First-principles data

La2MgPdO6 (space group R-3, rhombohedral), 300 K
functional: r2SCAN
κ_L: 1.7 W/mK
isotopically pure lattice thermal conductivity: 1.7 W/mK
lattice thermal conductivity including grain-boundary scattering (100 nm grains): 1.6 W/mK
phonon thermal diffusivity: 0.63 mm²/s
C_V per unit volume: 2.68 MJ/(m³ K)
heat-capacity-weighted phonon–phonon linewidth in per cent of frequency: 4.8

Hf(CN2)2 (space group Pbcn), holes
functional: r2SCAN with spin–orbit coupling
Seebeck coefficient α for a doping density of 1e+18/cm³ at 900 K: 722 uV/K
Seebeck coefficient α for a doping density of 1e+19/cm³ at 900 K: 524 uV/K
Seebeck coefficient α for a doping density of 1e+20/cm³ at 900 K: 328 uV/K
Seebeck coefficient α for a doping density of 1e+21/cm³ at 900 K: 142 uV/K

TeSe5 (space group C2), holes
functional: HSE06 with spin–orbit coupling
Seebeck coefficient α for a doping density of 1e+18/cm³ at 900 K: 706 uV/K
Seebeck coefficient α for a doping density of 1e+19/cm³ at 900 K: 509 uV/K
Seebeck coefficient α for a doping density of 1e+20/cm³ at 900 K: 311 uV/K
Seebeck coefficient α for a doping density of 1e+21/cm³ at 900 K: 117 uV/K

Rb2LiAsO4 (space group Cmc21)
functional: r2SCAN
volume: 16.7 A^3/atom
lab value: volume 16.88 Å³/atom (diffraction)